Calculated properties

r2SCAN0 run on Bi2Cl3Cs3I6 (P-3m1), after r2SCAN+rVV10 structural relaxation finished: calculated band gap = 3.48 eV [expt.: band gap 2.07 eV]
revPBE run on eta-carbide-type Ni2OTi4 finished: lattice constant a = 11.400 Å [expt.: a = 11.328 Å (diffraction)]
QSGW run on Sr2PbO4-type Cd2O4Sn, structure relaxed at the r²SCAN level finished: calculated band gap = 3.36 eV
vdW-DF2 run on rutile F2Zn (P4_2/mnm) finished: bulk modulus = 95 GPa [expt.: bulk modulus 110.54 GPa (rutile, 298 K, adiabatic, Hill average of single-crystal constants, ultrasonic pulse)]
SCAN run on stannite Cu2CdSnSe4 (I-42m) finished: lattice constant a = 5.830 Å, lattice constant c = 11.473 Å [expt.: a = 5.834 Å (tetragonal)]
optB86b-vdW run on iron oxide (Fe4O5) (Cmcm) finished: spin moment of Fe = 3.44 μB, spin moment of O = 0.20 μB
evGW0 run on rock salt PbS, after r2SCAN+rVV10 structural relaxation finished: calculated band gap = 0.95 eV [expt.: band gap 0.29 eV (at 4.2 K, by infrared absorption spectroscopy, on a natural sample)]
revPBE+D3 run on BaTi5O11 (P21/c) (remark: of the electrons alone, at long wavelengths) finished: refractive index = 2.43, birefringence = 0.0743
revTPSS run on beta-CSi (remark: without LO-TO splitting) finished: highest zone-center phonon frequency = 785 cm⁻¹ [expt.: highest zone-centre phonon 797.5 cm⁻¹ (3C (zinc blende), 292 K, FTIR reflectance)]
vdW-DF3-opt2 run on red bronze KMo3O9 (C2/m) finished: spin moment of Mo = 0.00 μB
r2SCAN0 run on SmCrO3 (Pnma) finished: lattice constant a = 5.496 Å, lattice constant b = 7.611 Å, lattice constant c = 5.330 Å [expt.: a = 3.812 Å (perovskite, cubic or pseudocubic cell, on the paper's own axes)]
GGA-PBEsol run on chromium silicide (Cr3Si) (Pm-3n) finished: lattice constant a = 4.467 Å [expt.: a = 4.56 Å]
PBE+D3 run on intermetallic Ni2ZrAl (Fm-3m) finished: net magnetic moment = 0.00 μB per atom
LAK run on Li2MoO6Te (P2_1/c) finished: formation energy = -2.00 eV per atom
GGA-PBEsol run on face-centered cubic Ni finished: spin moment of Ni = 0.67 μB [expt.: ordered moment 0.6 μB (fcc, for Ni, 0 K, neutron diffraction)]
CAM-B3LYP run on SrSn2Se4 (Fdd2), on the r2SCAN+rVV10 structure (remark: it relaxed far from the starting structure) finished: calculated least direct gap = 4.41 eV
G0W0@r2SCAN run on potassium lead chloride (KPb2Cl5) (P2_1/c), after r2SCAN+rVV10 structural relaxation (remark: it relaxed far from the starting structure) finished: calculated least direct gap = 5.77 eV [expt.: band gap 4.79 eV (monoclinic)]
r2SCAN+D4 run on orthorhombic IrSi finished: volume = 14.0 Å³ per atom [expt.: volume 13.99 Å³/atom (diffraction)]
LDA run on double perovskite AgBr6Cs2Tl finished: formation energy = -1.04 eV per atom
optB88-vdW run on chromium phosphide (CrP4) (C2/c) finished: spin moment of Cr = 0.00 μB
OFR2 run on chalcopyrite As2SnZn (I-42d) finished: bulk modulus = 62 GPa
r2SCANh run on Cs2HgSn3S8 (P212121), on the r2SCAN+rVV10 structure finished: calculated band gap = 2.61 eV [expt.: band gap 2.72 eV (orthorhombic)]
B3LYP run on tetragonal BaO2 (I4/mmm) finished: lattice constant a = 3.857 Å, lattice constant c = 6.952 Å [expt.: a = 3.816, c = 6.851 Å (C11, tetragonal)]
r2SCANh run on KI (Fm-3m), on the r2SCAN+rVV10 structure finished: calculated band gap = 5.23 eV [expt.: band gap 6.0 eV (rocksalt)]
BLYP run on ilmenite NiTiO3 (R-3) finished: formation energy = -2.20 eV per atom [expt.: formation enthalpy -1201 kJ/mol, or -2.4904 eV/atom (298 K)]
BEEF-vdW run on chromium boride (Cr5B3) (I4/mcm) finished: lattice constant a = 5.441 Å, lattice constant c = 9.956 Å [expt.: a = 5.46 Å (Cr5B3 type)]
PBE0 run on rubidium terbium selenide (RbTbSe2) (R-3m) finished: volume = 30.9 Å³ per atom [expt.: volume 30.37 Å³/atom (153 K, diffraction)]
r²SCAN run on C15 HfCo2 (Fd-3m) finished: volume = 13.6 Å³ per atom [expt.: volume 13.68 Å³/atom (diffraction)]
PBE0 run on chalcopyrite AgGaTe2 finished: formation energy = -0.41 eV per atom [expt.: formation enthalpy -140.2 kJ/mol]
r2SCAN+rVV10, Reuss's bound, as under hydrostatic pressure run on titanite (CaO5SiTi) (C2/c) finished: bulk modulus = 135 GPa [expt.: bulk modulus 131.4 GPa (titanite structure, A2/a, isothermal, high-pressure phase, fit to data above 3.6 GPa, K' fixed at 4, high-pressure X-ray diffraction)]
GGA-PBEsol run on spinel MoNa2O4 finished: volume = 13.4 Å³ per atom [expt.: volume 13.50 Å³/atom (298 K, diffraction)]
vdW-DF-cx run on zirconium selenide (ZrSe3) (P2_1/m) finished: lattice constant a = 5.376 Å, lattice constant b = 3.725 Å, lattice constant c = 9.380 Å, cell angle β = 97.26 degrees [expt.: a = 5.415, b = 3.753 Å (monoclinic quasi-1D ZrSe3, 300 K, powder XRD, on the paper's own axes)]